Calculated properties

1. Na1 Nb1 S6 in Cc, neutral He_{i}, supercell of 32 atoms: DD-RSH-CAM computed widest gap near the Fermi level 3.119 eV, computed gap between filled and empty levels 3.119 eV
2. fergusonite YNbO4: WC computed widest gap near the Fermi level 3.545 eV, computed gap between filled and empty levels 3.545 eV; vs measured: band gap = 4.1 eV (powder, absorption edge and luminescence excitation)
3. stannite Cu2ZnGeS4, Co_{Zn}, 1 in every 4 substituted: r²SCAN+rVV10 computed widest gap near the Fermi level 0.554 eV, computed gap between filled and empty levels 0.554 eV; vs measured: undoped Cu2ZnGeS4 (stannite, I-42m): band gap = 2.25 eV (300 K, direct)
4. wolframite-type ScNbO4, Si_{O} (next to 2 Nb and 1 Sc), 12.5% Si substitution: rSCAN computed widest gap near the Fermi level 1.897 eV, computed gap between filled and empty levels 0.929 eV; vs measured: undoped ScNbO4 (monoclinic wolframite-type, P2/c): band gap = 4.8 eV (powder, UV-vis diffuse reflectance)